DFT results

triclinic Sb$_{2}$SeTe$_{2}$ [P$\bar{1}$] / PET-OMAD-S+D3(BJ) (machine-learned potential) (remark: without LO-TO splitting) / top optical phonon: 177 cm-1; vs experiment: Sb2SeTe2 (rhombohedral tetradymite-type, R-3m): highest zone-centre phonon = 168 cm⁻¹ (300 K, polarised micro-Raman)
tetragonal Mg-V-Co compound MgVCo$_{2}$ [P4/mmm], (110) face, film thickness 8.1 Å / PBEsol / surface energy: 2.02 J/m2
TiVMo2N4 [P3m1] / MACE-MPA-0 (machine-learned potential) / shear modulus (Hill average): 175.1 GPa / Young's modulus (Hill average): 453.7 GPa / elastic constant C11: 582.4 GPa / elastic constant C12: 234.8 GPa / elastic constant C13: 240.1 GPa / elastic constant C33: 749.8 GPa
IrCuO3 [C2/m] / PBEsol / volume: 11.2 Å³/atom
hexagonal Ta-Ni compound TaNi$_{3}$ [P6$_{3}$/mmc] / HSE06 / density of states within about 0.4 eV of the Fermi level: 0.310 states/eV per atom
rhombohedral Mn-Fe-Co compound Mn$_{3}$Fe$_{2}$Co$_{2}$ [R$\bar{3}$m], (11$\bar{2}$0) face, film thickness 6.1 Å / PBEsol+DMFT / largest lasting moment of a d shell in the paramagnet: 3.248 μB / largest instantaneous moment of a d shell: 3.492 μB
rhombohedral BaBiO$_{3}$ / HSE06 / theoretical band gap: 1.01 eV
orthorhombic In-Sn compound In$_{2}$Sn$_{5}$ [Immm], (100) face, film thickness 6.7 Å / r²SCAN (remark: doubtful: it includes the strain energy of another functional's geometry) / surface energy: 0.23 J/m2
Sr4Sb2N [I4/mmm] / r²SCAN+SOC (remark: doubtful: it includes the strain energy of another functional's geometry) / energy of formation: -1.11 eV/atom
orthorhombic palladium platinum silicide (PdPtSi$_{2}$) [Pmn2$_{1}$] / LDA / density of states within about 0.4 eV of the Fermi level: 0.272 states/eV per atom
BaPt4Si4 [I4/m], (001) surface, 9.2 Å film / r²SCAN+SOC / work function: 4.07 eV
tetragonal W-Mo-Pt compound WMoPt$_{4}$ [P4/mmm], (110) face, film thickness 7.8 Å / HSE06 (remark: doubtful: it includes the strain energy of another functional's geometry) / surface energy: 2.65 J/m2
monoclinic magnesium silver indium sulfide (Mg$_{2}$AgInS$_{4}$) [Cm], (010) face, film thickness 4.1 Å / HSEsol / theoretical smallest direct gap: 3.134 eV
orthorhombic Ti-W-Cr-Co compound TiWCrCo$_{5}$ [Amm2] / r²SCAN (remark: doubtful) / density of states within about 0.4 eV of the Fermi level: 0.811 states/eV per atom / spin polarisation near the Fermi level: 10.15 % / largest spin moment on one atom: 2.463 μB
orthorhombic magnesium mercury sulfide (MgHgS$_{2}$) [Pna2$_{1}$], (100) face, film thickness 10.6 Å / HSE06 / ionization energy: 6.65 eV
tetragonal Fe-Co-Pt-Ni compound Fe$_{2}$CoPtNi$_{2}$ [P4mm], (110) face, film thickness 3.6 Å / HISS / theoretical band gap: 0.00 eV
rock-salt NbC [Fm-3m], Ru substituting for Nb, 1 in 16 / HSE06 / density of states within about 0.4 eV of the Fermi level: 0.314 states/eV per atom
AgGaAl5 [P4/mmm], Hg substituting for Ga, 1 in 4 / PBEsol+D3(BJ) / density of states within about 0.4 eV of the Fermi level: 0.393 states/eV per atom
tetragonal manganese palladium antimonide (Mn$_{3}$Pd$_{12}$Sb) [P4/mmm], neutral Pd vacancy ($\mathrm{V_{Pd}}$) (site 4 of 5), 32 atoms per supercell, pure elements as reference / PBEsol / defect formation energy: 1.68 eV
tetragonal Si$_{9}$C [I$\bar{4}$], neutral H in an interstitial position ($\mathrm{H_{i}}$), supercell of 30 atoms, under silicon-rich conditions / vdW-DF (remark: doubtful: it includes the strain energy of another functional's geometry) / defect formation energy: 1.90 eV
orthorhombic uranium molybdenum carbide (UMoC$_{2}$) [Pnma], (001) face, film thickness 11.0 Å / LDA (VWN) (remark: doubtful: it includes the strain energy of another functional's geometry) / surface energy: 3.41 J/m2
tetragonal cesium lead fluoride (CsPb$_{2}$F$_{5}$) [I4/mmm] / HSE06 / theoretical widest gap near the Fermi level: 4.921 eV / theoretical gap between filled and empty levels: 4.921 eV
Ta4Mn [I4/m], (110) surface, 15.3 Å film / r²SCAN / density of states within about 0.2 eV of the Fermi level: 0.792 states/eV per atom
tetragonal La-Y-In compound LaY$_{2}$In$_{3}$ [P4/mmm], (110) face, film thickness 10.6 Å / r²SCAN / mean distance to the nearest neighbour: 3.255 Å / distance between the film's outermost nuclei: 8.319 Å / shortest distance between two atoms: 3.208 Å